First-principles data

hcp Ni (P63/mmc) | SevenNet-l3i5 (machine-learned potential) | volume: 10.8 Å³ per atom; vs measured: Ni (Fm-3m): volume 10.94 Å³/atom (293 K, diffraction)
WSiC2 (P6_3mc) | GGA-PBE | volume: 11.8 Å³ per atom
CuPt-ordered InGaAs2 (R3m) | TPSS | volume: 26.3 Å³ per atom
zincblende indium(III) antimonide (F-43m) | GGA-PBEsol | volume: 34.6 Å³ per atom; vs measured: volume 33.85 Å³/atom (diffraction)
palladium (Pd) (Im-3m) | SevenNet-0 (machine-learned potential) | volume: 15.6 Å³ per atom; vs measured: Pd (Fm-3m): volume 14.71 Å³/atom (diffraction)
cesium hexafluorostannate(IV) (Cs2SnF6) (Fm-3m) | r²SCAN+D3(BJ)-ATM | volume: 21.0 Å³ per atom
Ga4Al3As7 (Cm), (100) plane strained biaxially by -1.2% | DFT-LDA | volume: 22.0 Å³ per atom
CdMgTe2 (R3m) | PET-OMat-S (machine-learned potential) | volume: 35.4 Å³ per atom